Computed values

* fluorite-type SrCl2 in Fm-3m: rVV10 volume 28 Å³ per atom [lab value: volume = 28.23 Å³/atom (diffraction)]
* Co$_2$FeGa in Fm$\bar{3}$m: HSE06+D3 volume 11 Å³ per atom [lab value: volume = 11.80 Å³/atom (diffraction)]
* CrF$_2$ in P2$_1$/c: BEEF-vdW volume 14 Å³ per atom [lab value: volume = 12.96 Å³/atom (diffraction)]
* kyawthuite (BiSbO$_4$): r²SCAN0 volume 13 Å³ per atom [lab value: volume = 12.86 Å³/atom (293 K, diffraction)]
* K$_3$B$_6$O$_{10}$Cl in R3m: r²SCAN+rVV10 volume 13 Å³ per atom [lab value: volume = 12.99 Å³/atom (296 K, diffraction)]
* PbO in P4/nmm: r²SCAN+rVV10 volume 20 Å³ per atom [lab value: volume = 19.67 Å³/atom (182 K, diffraction)]
* gadolinium orthoferrite (GdFeO3): BEEF-vdW volume 12 Å³ per atom [lab value: volume = 11.50 Å³/atom (diffraction)]
* IrSn2 in Fm-3m: PET-OMATPES (a learned potential that was trained on r²SCAN), at its own relaxed structure and not DFT's volume 22 Å³ per atom [lab value: volume = 21.22 Å³/atom (diffraction)]
* CuN$_3$ in I4$_1$/a: optB86b-vdW volume 12 Å³ per atom
* cubic Rb$_2$TeI$_6$: vdW-DF-cx volume 43 Å³ per atom
* fluorite CdF$_2$ in Fm$\bar{3}$m: PBE0 volume 13 Å³ per atom [lab value: volume = 13.03 Å³/atom (diffraction)]
* alpha-LiZnPO$_4$: PBE0 volume 12 Å³ per atom [lab value: volume = 11.97 Å³/atom (diffraction)]
* cubic Laves phase LaRh$_2$: MACE-MPA-0 (a learned potential that was trained on PBE), at its own relaxed structure and not DFT's volume 19 Å³ per atom [lab value: volume = 18.49 Å³/atom (diffraction)]
* YNiAl2 in Cmcm: BEEF-vdW volume 18 Å³ per atom
* CaGeO$_3$ perovskite in Pnma: DFT (r2SCAN) volume 10 Å³ per atom [lab value: volume = 10.32 Å³/atom (diffraction)]
* α-SrSiO3 in C2/c: PBE+D3 volume 15 Å³ per atom [lab value: volume = 14.92 Å³/atom (293 K, diffraction)]